First-principles data

HSE gives La$_{2}$Gd$_{4}$O$_{9}$ (C2/m, monoclinic) a calculated band gap of 5.19 eV. r²SCANh predicts that Mg$_{3}$B$_{14}$C$_{6}$N$_{8}$ (P$\bar{3}$, trigonal) has a calculated band gap of 2.16 eV. r²SCAN gives ordered Mg$_{0.8}$Zn$_{0.2}$O (Cmcm, orthorhombic) a calculated band gap of 2.93 eV. r²SCAN predicts that Mo$_{15}$As$_{11}$ (Cm, monoclinic) has a calculated band gap of 0.00 eV. r²SCAN+U+rVV10 gives ZnMo$_{3}$F$_{20}$ (P$\bar{1}$, triclinic) a calculated band gap of 2.43 eV. HSE predicts that phenakite-type LiZnAsO$_{4}$ has a calculated band gap of 5.17 eV. r²SCAN+rVV10 gives CaHf$_{2}$N$_{3}$ (Immm, orthorhombic) a calculated band gap of 0.00 eV. DD-r²SCANH with spin-orbit coupling predicts that BaGa(BO3)F2 (P63/m) has a calculated band gap of 9.37 eV. HSE predicts that Mg$_{4}$In$_{4}$SnTe$_{12}$ (C2, monoclinic) has a calculated band gap of 0.76 eV. HSE predicts that Ca3ScAlSiS8 (P21/m) has a calculated band gap of 3.38 eV. r²SCAN predicts that Au$_{6}$AlS$_{2}$ (P2$_{1}$/m, monoclinic) has a calculated band gap of 0.00 eV. r²SCAN+rVV10 gives Cs$_{2}$LiAlAs$_{2}$ (Ibam, orthorhombic) a calculated band gap of 1.71 eV. r²SCAN gives SrCa$_{2}$O$_{3}$ (Fddd, orthorhombic) a calculated band gap of 4.02 eV. PBE0 predicts that ordered Ba$_{0.8}$Sr$_{0.2}$O (I4/m, tetragonal) has a calculated band gap of 4.20 eV. r²SCAN+rVV10 predicts that W(NH$_{3}$)O$_{3}$ (P1, triclinic) has a calculated band gap of 2.50 eV. HSE gives Si$_{8}$O$_{17}$ (Pmm2, orthorhombic) a calculated band gap of 3.20 eV. r²SCAN predicts that BeZnSi$_{2}$As$_{4}$ (P222$_{1}$, orthorhombic) has a calculated band gap of 1.25 eV. HSE gives LiSrScN2 (P21/c) a calculated band gap of 3.20 eV. r²SCAN gives KNa3Ga4Te8 (P21) a calculated band gap of 2.02 eV. DD-RSH-CAM with spin-orbit coupling gives YBiO$_{3}$ (R$\bar{3}$, rhombohedral) a calculated band gap of 5.07 eV. Experiment gives YBiO3 (defective fluorite-type cubic, Fm-3m) a smallest direct gap of 3.6 eV (film, spectroscopic ellipsometry and optical transmission). HSE06 with spin-orbit coupling gives AgCuAl$_{2}$Te$_{4}$ (I$\bar{4}$, tetragonal) a calculated band gap of 1.86 eV. r²SCAN gives WPd$_{3}$ (I4/mmm, tetragonal) a calculated band gap of 0.00 eV. r²SCAN gives PaMnRu$_{2}$ (R$\bar{3}$m, rhombohedral) a calculated band gap of 0.00 eV. HSE predicts that CuCdSCl (Pmmn, orthorhombic) has a calculated band gap of 1.24 eV. HSE gives Li$_{3}$Sb(OH)$_{6}$Cl$_{2}$ (P321, trigonal) a calculated band gap of 5.85 eV. r²SCAN gives Ir$_{2}$SnAs$_{4}$Te (Pnnm, orthorhombic) (remark: without spin-orbit coupling) a calculated band gap of 0.00 eV. HSE predicts that AgNiVO4 (P4122) has a calculated band gap of 2.74 eV. HSE gives Sr$_{6}$Ca$_{3}$Sn$_{7}$Se$_{16}$ (Pm$\bar{3}$n, cubic) a calculated band gap of 0.60 eV. revTPSS predicts that La$_{7}$Mg$_{5}$Hf$_{3}$TaO$_{24}$ (P1, triclinic) has a calculated band gap of 4.21 eV. HSE predicts that ordered WSe$_{1.5}$S$_{0.5}$ (Cm, monoclinic) has a calculated band gap of 1.71 eV. r²SCAN gives BaTiP$_{2}$ (R$\bar{3}$m, rhombohedral) a calculated band gap of 0.00 eV. r²SCAN predicts that Pt4Cu5 (I4/mmm) has a calculated band gap of 0.00 eV.